Formula, Space group, experimental value, Method, V/N [A^3/atom]
monoclinic PrPO4, "P21/c, no. 14", volume 12.30 Å³/atom (diffraction), r2SCAN+rVV10, 12.4
monoclinic K3NpO4(O2), "P21/c, no. 14", -, r2SCAN, 17.0
In2SnBr6, R3, -, HSE06+D3, 32.0
hexagonal TiNiOs, "P63/mmc, no. 194", -, r2SCAN, 13.2
pyrochlore La2Zr2O7, -, volume 14.26 Å³/atom (diffraction), r2SCAN+rVV10, 14.3
monoclinic Ba2W2N5, "P21/c, no. 14", -, r2SCAN, 18.6
rhombohedral MgGa2Se2S2, "R-3m, no. 166", -, HSE06+D3, 21.7
orthorhombic YVO3, -, volume 11.14 Å³/atom (diffraction), r2SCANh, 11.2
Pd2Au3In3, P-62m, -, r2SCAN+rVV10, 18.1
rhombohedral ScHfN2, "R-3m, no. 166", -, r2SCAN, 11.4
monoclinic K2Mo3O10, "C2/c, no. 15", volume 16.02 Å³/atom (diffraction), r2SCAN, 16.3
cubic Mn2VAl, "Fm-3m, no. 225", -, r2SCAN, 13.9
orthorhombic YIrGa, "Pnma, no. 62", -, r2SCAN, 18.9
tetragonal MnNi7, "P4/mmm, no. 123", -, r2SCAN, 10.9
orthorhombic CaMgSi, "Pnma, no. 62", "volume 22.93 Å³/atom (296 K, diffraction)", r2SCAN+rVV10, 22.6
ScAl3N4, Amm2, -, r2SCANh, 11.3